Compound & Symmetry & Case & Functional & Remark & Result & measured \\
\hline
Ga2SeS & P3m1 & As substituting for Se (site 1 of 2), 1 in 8 & PBE+D3(BJ) & - & unit-cell parameter a 3.722 Å; cell length c 15.22 Å; average of the 3 shortest interatomic distances from the doping site 2.401 Å; change in cell volume per atom -1.095 % & - \\
dimagnesium silicate (Mg2SiO4) & P-3m1 & - & PBEsol & - & unit-cell parameter a 5.947 Å; cell length c 4.791 Å & - \\
LiBaF3 & Pm-3m & - & PBE & - & unit-cell parameter a 4.045 Å & a = 4 Å (perovskite) \\
rhombohedral perovskite caesium germanium bromide & - & Ge-site Ag (AgGe), 1 in 7 & PBEsol & - & unit-cell parameter a 7.704 Å; cell length c 9.439 Å; average of the 6 shortest interatomic distances from the doping site 2.772 Å; change in cell volume per atom -2.869 % & - \\
delta-titanium(III) nitride & - & N-site P (PN), 1 in 16 & PBE & - & unit-cell parameter a 4.304 Å; average of the 6 shortest interatomic distances from the doping site 2.304 Å; change in cell volume per atom 3.935 % & - \\
ordered In0.5Ga0.5N & P3m1 & Ga-site Mg (MgGa), 1 in 9 & PBE & - & unit-cell parameter a 3.402 Å; cell length c 5.575 Å; average of the 4 shortest interatomic distances from the doping site 2.125 Å; change in cell volume per atom 0.475 % & - \\
TaTi2Se6 & C2/m & - & r2SCAN+rVV10 & - & unit-cell parameter a 18.34 Å; b-axis lattice constant 3.527 Å; cell length c 6.156 Å; density 6.259 g/cm³; mean NN distance 2.554 Å; lattice parameter β (conventional cell) 90.08 ° & - \\
InAl2N3 & Cmc21 & Ge substituting for Al (site 2 of 2), 1 in 8 & r2SCAN & - & unit-cell parameter a 3.229 Å; b-axis lattice constant 17.35 Å; cell length c 5.185 Å; average of the 4 shortest interatomic distances from the doping site 1.907 Å; change in cell volume per atom 1.665 % & - \\
MnCoTe & F-43m & Co-site Ni (NiCo), 1 in 8 & PBEsol & - & unit-cell parameter a 5.786 Å; average of the 8 shortest interatomic distances from the doping site 2.529 Å; change in cell volume per atom 0.881 % & - \\
TiTaCN & R3m & - & r2SCAN & - & unit-cell parameter a 3.080 Å; cell length c 15.19 Å & - \\
RbLaRu2O6 & P4/mmm & - & PBE & - & unit-cell parameter a 4.036 Å; cell length c 7.736 Å & - \\
TaNbN2 & Pmma & - & PBE & - & unit-cell parameter a 5.596 Å; b-axis lattice constant 2.977 Å; cell length c 5.154 Å & - \\
BeZnSeTe & P3m1 & Al substituting for Be, 1 in 9 & PBE & - & unit-cell parameter a 4.051 Å; cell length c 6.656 Å; average of the 4 shortest interatomic distances from the doping site 2.600 Å; change in cell volume per atom 2.417 % & - \\
ordered W0.75Mo0.25S1.75Se0.25 & P3m1 & - & PBE+D3(BJ) & - & unit-cell parameter a 3.166 Å; cell length c 24.39 Å & - \\
Nb4CN & P2_1/m & - & r2SCAN & - & unit-cell parameter a 4.920 Å; b-axis lattice constant 3.127 Å; cell length c 10.84 Å; lattice parameter β (conventional cell) 90.08 ° & - \\
NaSnN & P63mc & Sb substituting for Sn, 1 in 8 & r2SCAN & - & unit-cell parameter a 3.333 Å; cell length c 10.88 Å; average of the 3 shortest interatomic distances from the doping site 2.154 Å; change in cell volume per atom 0.169 % & - \\
ordered HfGe0.5Si0.5O4 & C2/m & - & LDA & doubtful & unit-cell parameter a 9.116 Å & - \\
SiMoN2 & P3m1 & Si-site Sn (SnSi), 11.1% Sn & PBE & - & unit-cell parameter a 2.938 Å; cell length c 5.825 Å; average of the 4 shortest interatomic distances from the doping site 2.069 Å; change in cell volume per atom 2.984 % & - \\
ordered W0.5Mo0.5O3 & P4mm & O-site N (NO) (next to 1 Mo), 1 in 24 & PBEsol & - & unit-cell parameter a 5.320 Å; cell length c 3.955 Å; average nearest-neighbor distance at the doped site 1.711 Å; change in cell volume per atom 0.362 % & - \\
CuSn4 & Ccce & - & PBEsol & - & unit-cell parameter a 6.283 Å; b-axis lattice constant 11.80 Å; cell length c 6.271 Å; density 7.694 g/cm³; mean NN distance 2.752 Å; closest atom–atom distance 2.752 Å & - \\
Pb2SnS2Se & P3m1 & - & PBE & - & unit-cell parameter a 4.261 Å; cell length c 10.44 Å; density 6.841 g/cm³; mean NN distance 2.985 Å; closest atom–atom distance 2.959 Å & - \\
LuScAlN3 & Imm2 & - & r2SCAN & - & unit-cell parameter a 3.126 Å; b-axis lattice constant 4.576 Å; cell length c 9.390 Å; density 7.144 g/cm³; mean NN distance 2.149 Å; closest atom–atom distance 2.088 Å & - \\
inverse Heusler Mn2RuSi & - & - & PBEsol & doubtful & unit-cell parameter a 5.717 Å; density 8.497 g/cm³; mean NN distance 2.476 Å; closest atom–atom distance 2.476 Å & a = 5.826 Å \\
ordered In0.6Al0.4N & R3m & In-site Ti (TiIn) (site 2 of 3), 1 in 12 & PBE & - & unit-cell parameter a 3.365 Å; cell length c 41.87 Å; average of the 4 shortest interatomic distances from the doping site 1.950 Å; change in cell volume per atom -0.891 % & - \\